Simulation summary

## 3R-MoS₂ (R3m, No. 160), +2% uniaxial strain along [0001]
GFN1-xTB (tight binding) results
remark: doubtful: it relaxed to a cell whose proportions differ from the given one's by over 8%
volume: 18.1 A^3/atom
measured: unstrained MoS2 (R3m): volume = 17.61 Å³/atom (diffraction)

## Ga₅AlRu₂Mn₄ (I4mm, No. 107)
optB88-vdW results
remark: not the ground state
net magnetic moment μ: 0.86 μB/atom

## Hf₂SrBa₃S₈ (C2, No. 5)
PBEsol results
mean electronic dielectric constant ε_∞: 4.981
static refractive index n(0) averaged over directions: 2.232

## Si2GeP4 (Imma)
r2SCAN+rVV10 results
volume: 17.6 A^3/atom